crystal & symmetry & system & experimental value & method & remark & result \\
\hline
orthorhombic LuAlO₃(001) & - & 5.1 Å thick film & - & PBEsol & - & valence band maximum below the vacuum level 5.8 eV \\
orthorhombic Zr₃CP & Cmcm & - & - & PET-MAD-S 1.6 (machine-learned potential) & - & min. optical phonon freq. at Γ (imag. as negative) 117.6 cm-1 \\
Fe3Si4 & C2/m & (010) surface, 7.2 Å film & - & HSE06 & - & theoretical energy gap 0.0 eV \\
hexagonal Ta₃V₂CN₄ & P6̄m2 & Ti substituting for Ta (site 1 of 2), 1 of 12 replaced & - & PBEsol & - & energy of substitution -0.5 eV \\
Sc2InSe & P63/mmc & (11-20) surface, 5.4 Å film & - & r2SCAN & - & ⟨dNN⟩ 2.714 Å; extent of the slab's atomic coordinates along the surface normal 4.277 Å; minimum nearest-neighbour distance 2.557 Å \\
6H-BaFeO₃ & P6₃/mmc & Y substituting for Ba (site 2 of 2), 1 of 6 replaced & - & r2SCAN & - & density of states N(E) averaged over approximately EF ± 0.4 eV 0.202 states/eV per atom; near-EF spin polarization -75.53 %; net spin magnetization integrated over the cell 21 μ_B; max. atomic spin moment ms 3.808 μ_B \\
cubic Be₇FeCu₈ intermetallic & Fd3̄m & far configuration & - & PBEsol+DMFT & - & highest long-lived on-site d-electron moment in the paramagnetic (PM) phase 1.656 μ_B; largest instantaneous d-electron local moment 2.163 μ_B \\
orthorhombic iron boride FeB₄(001) & Pnnm & 9.0 Å thick film & bulk FeB4 (Pnnm): band gap = 0 eV (a metal, no gap) & r2SCAN & - & theoretical energy gap 0.0 eV \\
cubic ScTaRuIr intermetallic & F4̄3m & Zr substituting for Ta, 1 of 8 replaced & - & r2SCAN & - & energy of substitution -1.0 eV \\
cubic diamond (C) & - & (111) slab, 8.2 Å film with H-terminated surfaces & C (diamond, Fd-3m): band gap = 5.47 eV (undoped) & SCC-DFTB+LJ (tight binding) & - & theoretical energy gap 7.4 eV \\
monoclinic Au₃Cu₇ intermetallic & C2/m & (100) slab, 13.3 Å thick film & - & HSEsol & doubtful & density of states N(E) averaged over approximately EF ± 0.2 eV 0.196 states/eV per atom \\
tetragonal BaZn₂Bi₂ intermetallic & I4/mmm & (100) slab, 10.0 Å thick film & - & BLYP & - & theoretical energy gap 0.0 eV \\
cubic TiMnIrSn intermetallic & F4̄3m & (110) slab, 4.4 Å thick film & - & r2SCAN & doubtful & surface energy σ 1.1 J/m2 \\
orthorhombic magnesium mercury zinc telluride MgHg₂Zn₂Te₅ & Imm2 & - & - & SevenNet-0 (machine-learned potential) & - & E_f -0.4 eV per atom \\
trigonal tantalum vanadium carbide Ta₄V₂C₃ & P3m1 & Nb substituting for Ta (site 3 of 4), 1 of 16 replaced & - & HISS & - & density of states N(E) averaged over approximately EF ± 0.4 eV 0.277 states/eV per atom \\
triclinic strontium zirconium tantalum oxide Sr₂ZrTaO₆ & P1̄ & neutral vacant O site (site 1 of 3), pure-element reservoirs, 30-atom supercell & - & r2SCAN & - & formation energy 6.9 eV \\
ScHfRhCo & F-43m & (110) surface, 11.2 Å film & - & HSE06 & - & theoretical energy gap 0.0 eV \\
orthorhombic calcium palladium silicide Ca₂Pd₂Si & Fdd2 & neutral Si-on-Pd antisite defect, pure-element reservoirs, 30-atom supercell & - & r2SCAN & - & formation energy 1.1 eV \\
triclinic AlSeO₄F & P1̄ & neutral native F interstitial, 28-atom supercell & - & r²SCAN+D3(BJ)-ATM & - & net spin magnetization integrated over the cell 1 μ_B; max. atomic spin moment ms 0.580 μ_B \\
TiAuAl & - & (11-20) film, about 9 Å thick, with In for the outermost Al & - & PBEsol & - & work function 4.6 eV \\
monoclinic La₄SbTe₂Se & P2/m & - & - & r2SCAN & - & theoretical energy gap 0.0 eV \\
SrCaCo4N4 & I422 & - & - & HSE06 & doubtful: the cell and its end members may not have kept one structure & SrCo₂N₂–CaCo₂N₂ mixing energy (I4/mcm endmembers as reference) 5.864 meV atom⁻¹ \\
tetragonal hafnium vanadium carbide Hf₂VC₃(110) & I4/mmm & 4.5 Å thick film & - & PBEsol & - & surface energy σ 1.8 J/m2 \\
orthorhombic magnesium ruthenium arsenide MgRuAs & Pnma & neutral native As interstitial, 24-atom supercell & - & r²SCAN+D3(BJ)-ATM & - & density of states N(E) averaged over approximately EF ± 0.4 eV 0.349 states/eV per atom \\
SrCa5Mg4 & P4/mmm & Hf substituting for Ca (site 2 of 3), 1 in 20 & - & mBEEF & doubtful: it includes the strain energy of another functional's geometry & energy of substitution 1.9 eV \\
hexagonal magnesium manganese selenide MgMn₅Se₆ & P6̄2m & - & - & v2-sregTM & - & net spin moment 2.1 μ_B/atom \\
tetragonal tungsten arsenide W₅As₄ & I4/m & - & - & HISS & - & theoretical energy gap 0.0 eV \\
tetragonal TlAlPo₂(100) & I4/mcm & 8.6 Å thick film & - & SCAN+rVV10 & - & valence band maximum below the vacuum level 5.4 eV \\
orthorhombic Cs₂ZrI₃Cl₃ & Fmm2 & Te substituting for Cl (site 2 of 2), 8.33% Te doping & - & Hartree-Fock & - & theoretical largest spacing between adjacent energy levels near the Fermi level 8.004 eV; theoretical energy of the lowest unoccupied state relative to the highest occupied state 8.004 eV \\
rhombohedral Zn₁₃Al₂ intermetallic & R3̄m & neutral vacant Zn site (6-fold site), 30-atom supercell & - & HSE06 & - & density of states N(E) averaged over approximately EF ± 0.4 eV 0.308 states/eV per atom \\
niobium indium sulfide NbInS₂ & - & (112̄0)-cut slab, thickness ≈ 8 Å, Sb substituted for the outermost Nb & - & HSE06 & - & density of states N(E) averaged over approximately EF ± 0.2 eV 0.066 states/eV per atom \\
orthorhombic titanium vanadium oxide Ti₂VO₆(100) & Pnnm & 4.7 Å thick film & - & HSE06 & - & valence band maximum below the vacuum level 7.1 eV \\